DFT results

[GGA-PBEsol] K4CdP2 (space group R-3m): volume = 35 Å³/atom
[vdW-DF-cx] rock-salt HgSe (space group No. 225): volume = 24 Å³/atom; vs measured: HgSe (F-43m): volume = 28.15 Å³/atom (diffraction)
[GGA-PBEsol] AlFeLa₂O₆ (space group No. 87), -1.5% (001) biaxial strain (remark: not the ground state): volume = 11 Å³/atom
[r²SCAN+D3(BJ)] I₄MgTa (space group No. 166): volume = 31 Å³/atom
[PET-OMat-S (machine-learned potential)] Ag2CdSiS4 (space group Pmn21): volume = 23 Å³/atom
[LDA] O₂S (space group No. 41), P = 1 GPa: volume = 14 Å³/atom; vs measured: O2S (Aea2) at ambient pressure: volume = 18.45 Å³/atom (143 K, diffraction)
[LDA] CsAgSnCl6 (space group P312): volume = 32 Å³/atom
[BEEF-vdW] Ca2FeO3 (space group Immm) (remark: not the ground state): volume = 13 Å³/atom